First-principles data

Ga₂Al₃P₄As (space group Imm2), ε_biax = +1.2% in the (010) plane
functional: r2SCAN
calculated Eg^dir: 1.812 eV

roquesite (copper indium sulfide), ε_biax = +1.5% in the (001) plane
functional: HSEsol
calculated Eg^dir: 1.050 eV
experiment: unstrained CuInS2 (I-42d): band gap 1.5 eV (optical absorption and thermoreflectance)

CsKAg₂ZrS₄ (space group P2), ε_biax = +2.4% in the (010) plane
functional: HSE06
calculated Eg^dir: 3.448 eV

Ca₂C₃ (space group Pnnm)
functional: DD-RSH-CAM+SOC
calculated Eg^dir: 3.201 eV

MgWS₄ (space group C2/c)
functional: HSE12
calculated Eg^dir: 1.656 eV

Pb₂MgSSe₂ (space group Imm2), keeping the Pb₂CdSSe₂ lattice
functional: HSE06
calculated Eg^dir: 1.730 eV

Mg₂SnGeP₄ (space group I-4)
functional: HSE06
calculated Eg^dir: 2.287 eV

LiSc₂TaO₆ (space group R3), +2.25% (0001) biaxial strain, out-of-plane dimension fixed
functional: optPBE-vdW
calculated Eg^dir: 4.104 eV

Pb₃Mg₂S₅ (space group R-3m), keeping the Pb₃Cd₂S₅ lattice
functional: HSE06
calculated Eg^dir: 1.547 eV

Cd₇HgS₈ (space group P3m1)
functional: DD-PBE0
calculated Eg^dir: 1.811 eV

Ti₄Pt₄Ge₃Si (space group Pmm2)
functional: mTASK
calculated Eg^dir: 1.444 eV

InAl4N5 (space group R-3m), +1.6% biaxial strain in the (0001) plane
functional: vdW-DF3-opt2
calculated Eg^dir: 3.091 eV
experiment: Al0.8In0.2N (alloy, P63mc): band gap 4.44 eV (film, in the basal plane, 300 K, spectroscopic ellipsometry)